We ran PET-OMat-S+D3(BJ) (machine-learned potential) on YInO3 [Pnma] (-0.8% biaxial strain in the (010) plane) and found that its cell volume per atom is 13.0 Å³ per atom. In experiments on unstrained YInO3 (P63cm), the volume is 13.86 Å³/atom (diffraction).
When Ac1 K2 La1 Te4 [P2/m] is calculated with r²SCAN+D3(BJ), the m_h* (harmonic average over directions) is 0.507 m_e.
When Hf1 In1 Ti1 [P4/nmm] is calculated with HSE06 hybrid DFT, the calculated E_g is 0.00 eV.
We ran r2SCAN meta-GGA on Ba3 Ca1 [P-6m2] and found that its cell volume per atom is 59.4 Å³ per atom.